With BLYP, we obtain for a (0 0 1)-oriented SnNiCu2 surface (Cmcm) (8.7 Å slab) (remark: doubtful) a density of states within about 0.2 eV of the Fermi level of 0.453 states/eV per atom.
With DFT (r2SCAN), we obtain for F on the O site (site 1 of 3) in Al2LuScO6 (P-3m1) (1/18 substitution) a lattice constant a of 3.307 Å, a lattice constant c of 11.54 Å, a mean distance from the doped site to its nearest neighbour of 1.885 Å and a change in volume per atom of 1.121 %.
With SCAN, we obtain for a (1 1 0)-oriented cubic SrCl2 surface (22.0 Å slab) an ionization energy of 6.47 eV.
Calculations on a (1 0 0)-oriented PbFBr surface (P4/nmm) (8.3 Å slab) with rev-vdW-DF2 yield an ionization energy of 6.59 eV.
With DFT (PBEsol), we obtain for a (0 0 1)-oriented SnOS surface (P213) (8.6 Å slab) a surface energy of 0.65 J/m².
With DFT (PBEsol), we obtain for a neutral Si interstitial in AgIrSi2 (Pmn21) (32-atom supercell, elemental reference states) a formation energy of 1.26 eV.
With DFT (LDA), we obtain for Bi on the Si site in Rh2ThSi2 (I4/mmm) (1/10 substitution) a density of states within about 0.4 eV of the Fermi level of 0.598 states/eV per atom.
With DFT (PBE), we obtain for a (1 1 1)-oriented L12 MnPt3 surface (Pm-3m) (6.8 Å slab) a density of states within about 0.2 eV of the Fermi level of 1.078 states/eV per atom, a spin polarisation near the Fermi level of -6.01 % and a largest spin moment on one atom of 4.059 μB.
With revPBE+D3(BJ), we obtain for hcp Au (P63/mmc) a mean Fermi velocity of 12.47 10⁵ m/s.
Calculations on cubic AgK2SbCl6 with PBE0@PBE yield a calculated band gap of 2.98 eV.
Calculations on a film with its surfaces parallel to the (001) planes of GeO2 (t ≈ 7 Å, outermost Ge atoms replaced with W) with WC yield a density of states within about 0.2 eV of the Fermi level of 0.287 states/eV per atom.
Calculations on Li substituting for Zn in a sheet of ZnIn2S4 (1 in 4) with DFT (PBEsol) yield a lattice constant a of 3.842 Å, a height between the outermost atoms of 10.11 Å, a mean distance from the doped site to its 3 nearest neighbours of 2.360 Å and a change in area per atom of -0.840 %.
Calculations on the (10-10) surface of wurtzite ZnS (P63mc) (13.3 Å film) with DFT (PBE) yield an ionization energy of 6.01 eV. In the lab, ZnS (phase not stated) shows an ionisation energy of 7.6 eV.
With RPBE, we obtain for MnSb4 (P-1) a magnetic moment of 0.62 μB per atom.
With DFT (PBE), we obtain for the (001) surface of MgTiO3 (C2/m) (19.1 Å film) an ionization energy of 6.56 eV.
Calculations on a sheet of α-SnSe (Pnma) (1 layer) with HSE06@PBE (remark: doubtful: the k-points may have missed a band edge, or a crossing of bands) yield an electron affinity of 3.14 eV. As measured, SnSe (orthorhombic (GeS-type, Pnma)) has an electron affinity of 4.03 eV ((100) face, photoemission plus optical absorption).
Calculations on Y on the Mg site in Ga2MgP2 (P63/mmc) (12.5% Y-doped) with DFT (PBEsol) yield a density of states within about 0.4 eV of the Fermi level of 0.100 states/eV per atom.
Calculations on a neutral Ge vacancy (site 1 of 2) in GeSi6 (Cm) (42-atom cell, Si-rich) with PET-OMat-S (machine-learned potential) yield a formation energy of 3.37 eV.
Calculations on a two-dimensional structure of Zn2PI (R3m) (1 ML) with PBE+D3(BJ) yield an electron effective mass of 0.21 electron masses.
With DFT (LDA), we obtain for a two-dimensional structure of ordered WS0.5Se1.5 (C2/m) (2 ML) an ionization energy of 5.52 eV.
With rev-vdW-DF2, we obtain for SnNbSe2Te2 (P2/m) a density of states within about 0.2 eV of the Fermi level of 0.470 states/eV per atom.
Calculations on a (0 0 1)-oriented W2Ti surface (Fmmm) (6.7 Å slab) with DFT (LDA) yield a work function of 5.30 eV.
Calculations on the (0001) surface of β-Si3N4 (P63/m) (7.3 Å film) with CHGNet 0.3.0 (machine-learned potential) yield a surface energy of 2.26 J/m². Measurements on Si3N4 (phase not stated) find a mean surface energy of 1.8 J/m² (powder, clean, not oxidised).
With DFT (PBEsol), we obtain for Hf3Si3N8 (C2) a density of 7.536 g/cm³, a mean distance to the nearest neighbour of 1.798 Å, a lattice constant a of 9.241 Å, a lattice constant b of 7.334 Å, a lattice constant c of 6.576 Å and a β of the conventional cell of 133.6 °.
Calculations on Bi on the Te site (next to 1 Cd and 3 Hg) in Cd2HgSTe2 (P3m1) (1/8 substitution) with DFT (LDA) (remark: doubtful) yield a net spin moment of the cell of 0.002 μB and a largest spin moment on one atom of 0.000 μB.
Calculations on a neutral P-on-Ga antisite in wurtzite GaP (P63mc) (under -1.5% of biaxial strain in the (0001) plane, 36-atom cell) with DFT (PBE) yield a mean outward shift of the defect site's first shell of neighbours of 0.037 Å and a largest shift of a host atom of 0.177 Å.
Calculations on a (010) film of TiPtSi2 (about 9 Å thick (on the ordered crystal's own axes), with Al for the outermost Si) with DFT (PBE) yield a density of states within about 0.2 eV of the Fermi level of 0.611 states/eV per atom.
Calculations on monoclinic GaInO3 with PET-OMat-S (machine-learned potential) yield a volume of 12.9 Å³ per atom. In the lab, GaInO3 (P63/mmc) shows a volume of 11.42 Å³/atom (diffraction).
With PBE+D3(BJ), we obtain for TaSe2 (P63/mmc) a lattice constant a of 3.426 Å, a lattice constant c of 12.35 Å, a density of 8.970 g/cm³, a mean distance to the nearest neighbour of 2.594 Å and a mean spacing of the layers of 6.173 Å. Experimentally, it has a = 3.43, c = 12.71 Å (powder X-ray diffraction) and a density of 8.669 g/cm³ (2H).
With HSE06@PBE, we obtain for a two-dimensional structure of PtZr3Se8 an ionization energy of 5.71 eV.
Calculations on a sheet of ZnPS3 (C2/m) (1 layer) with rev-vdW-DF2 yield an electron effective mass of 0.26 electron masses.
Calculations on Ta on the Sn site in SnHfO4 (P-4m2) (1/4 substitution) with DFT (r2SCAN) yield a lattice constant a of 3.591 Å, a lattice constant c of 5.227 Å, a mean distance from the doped site to its 4 nearest neighbours of 2.012 Å and a change in volume per atom of -0.127 %.